DFT results

r²SCAN+rVV10 predicts that InSnS2Cl (space group Pnma) has a bulk modulus B of 23 GPa.
r2SCAN gives Hf7TeO16 (space group P1) a bulk modulus B of 196 GPa.
r2SCAN predicts that Gd3BiO6 (space group R-3) has a bulk modulus B of 104 GPa.
r²SCAN+rVV10 gives alpha-Zn2V2O7 (space group C2/c) a bulk modulus B of 61 GPa. Experiment gives Zn2V2O7 (C2/c) a bulk modulus of 58 GPa (powder, synchrotron XRD under pressure).